compound  symmetry  method  atomic volume [Å^3/atom]  experiment
LiBeB4N5  Cmcm  r²SCAN+rVV10  9.0  -
Ge2AsP3  Pnma  r²SCAN  23.2  -
cubic Lu2IrHg  Fm-3m  r²SCAN  20.8  -
KTl4Se2I  I4/mcm  r²SCAN+rVV10  31.7  -
orthorhombic LiTlHfTe3  Cmcm  r²SCAN  29.6  -
NaInTe2  I4/mcm  r²SCAN  31.8  volume 31.53 Å³/atom (diffraction)
rhombohedral Ge5Te4Se  R3m  r²SCAN+D4  27.0  -
tetragonal MgRhH  P4/mmm  r²SCAN  11.0  -
monoclinic BiSbCl2  C2/m  r²SCAN+rVV10  30.5  -
hexagonal zirconium trichloride  P63/mcm  optB86b-vdW  26.2  ZrCl3 (C2/m): volume 40.84 Å³/atom (diffraction)
tetragonal TaCdPbBi  P4/nmm  r²SCAN  25.0  -
tetragonal RhHgCd  P4/mmm  r²SCAN  21.0  -
cubic ZnIr2S4  Fd-3m  r²SCAN+rVV10  17.6  -
CsRh2PbBi  I4mm  r²SCAN  29.8  -
rhombohedral CoNiBeSi  R-3m  r²SCAN  9.7  -
Sr2TiGeO6  Fm-3m  r²SCAN  11.4  -